DFT results

formula	symmetry	case	theory	remark	result	lab value
CaNPSn	R3m	-	GGA-PBE	-	crystallographic density Dx 4.690 g cm⁻³; nearest-neighbor distance averaged over all atoms 2.504 Å; lattice parameter a 3.664 Å; lattice parameter c 18.61 Å; Sn-site bond length averaged over the 3 nearest neighbours 2.507 Å	-
O12TeW3	Cm	at 5 GPa	r²SCAN	-	lattice parameter a 10.63 Å; unit-cell edge length b 10.63 Å; lattice parameter c 3.807 Å; crystallographic density Dx 6.726 g cm⁻³; nearest-neighbor distance averaged over all atoms 1.824 Å; Te-site bond length averaged over the 6 nearest neighbours 1.885 Å	-
B3N4Sc	Imm2	on the lattice of AlB3N4	PBE+D3(BJ)	-	DOS near EF (about ±0.2 eV) 0.210 states/eV per atom	-
hexagonal Ni2P	-	-1.2% uniaxial strain along [0001]	MACE-MPA-0 (machine-learned potential)	-	V/N 11.1 Å³ per atom	unstrained Ni2P (P-62m): volume 11.17 Å³/atom (diffraction)
α-quartz O2Si	P3221	-3% uniaxial strain along [1-100]	PET-OMAD-S (machine-learned potential)	-	V/N 12.6 Å³ per atom	unstrained O2Si (P3121): volume 12.56 Å³/atom (diffraction)
ordered W0.5Mo0.5Se2	Pmmn	+0.5% uniaxial strain along [010]	GFN1-xTB (tight binding)	-	elastic strain energy 0.110 meV/atom; σ_uniaxial (tensile > 0) 0.355 GPa	-
ordered Hf0.5Zr0.5O2	P-4m2	-	DFT-LDA	-	one-third of the trace of the high-frequency dielectric tensor 5.311	-
In2Ga3AlN6	Cm	-	GGA-PBE	-	computed Eg (direct) 0.750 eV	-
BaGaAlTe4	I222	-	GGA-PBE	-	me* 0.27 m_0	-
calcium gold selenide (CaAu2Se4)	I41/a	-	GGA-PBEsol	doubtful: the gap is so narrow that the bands may be inverted	me* 0.49 m_0	-
indium gallium aluminum nitride (In4GaAlN6)	P3m1	-	GGA-PBEsol	-	ΔEf -0.26 eV per atom	-
W5Mo2C7	Cm	-	r²SCAN	-	DOS near EF (about ±0.4 eV) 0.158 states/eV per atom	-
Pd2GeIn	C222	-	GGA-PBEsol	-	V/N 17.0 Å³ per atom	-
yttrium indium gallium oxide (Y2InGaO6)	R3	-	MACE-MPA-0 (machine-learned potential)	-	bulk modulus K 148 GPa	-
theta-Ni2Si	P63/mmc	at 15 GPa	r²SCAN	-	DOS near EF (about ±0.2 eV) 0.500 states/eV per atom	-
Mg2SnBr6	-	sheet, +3% biaxial strain in its plane	HSE06@PBE	-	computed VBM–CBM gap 3.71 eV	-